Simulation summary

## B2 CoAl (Pm-3m)
HSE06+D3 results
formation enthalpy: -0.57 eV per atom
experiment: formation enthalpy -26.4 kcal/mol (CsCl type)

## thallium cadmium tin selenide (Tl2CdSnSe4) (I-42m, tetragonal)
DFT-PBEsol results
formation enthalpy: -0.42 eV per atom

## Ca5(BO3)3F (Cm)
rev-vdW-DF2 results
formation enthalpy: -3.17 eV per atom

## beta-Bi2Mo2O9
DFT-r2SCAN results
formation enthalpy: -1.86 eV per atom

## LiZnP (F-43m)
optB88-vdW results
formation enthalpy: -0.61 eV per atom

## SeO2 (P4_2/mbc, tetragonal)
SCAN results
formation enthalpy: -0.76 eV per atom
experiment: formation enthalpy -56.33 kcal/mol (298 K)

## cubic CaZrO3
DFT-PBE results
formation enthalpy: -3.12 eV per atom
experiment: CaZrO3 (Pnma): formation enthalpy -1767 kJ/mol (298 K, Kubaschewski's thermochemical tables)

## cubic Gd2O3
DFT (LDA) results
formation enthalpy: -3.80 eV per atom
experiment: formation enthalpy -1820 kJ/mol

## CsBa2SnS4Cl (P2_1/c, monoclinic)
DFT-PBE results
formation enthalpy: -1.59 eV per atom

## gallium bromide (GaBr3) (P2_1/c, monoclinic)
vdW-DF-cx results
formation enthalpy: -0.77 eV per atom
experiment: GaBr3 (phase not stated): formation enthalpy -92.4 kcal/mol (298 K)

## YbB6 (Pm-3m)
PBE0 results
formation enthalpy: -0.44 eV per atom

## Ba6BiB3S12 (P2_1/c, monoclinic)
BEEF-vdW results
formation enthalpy: -1.50 eV per atom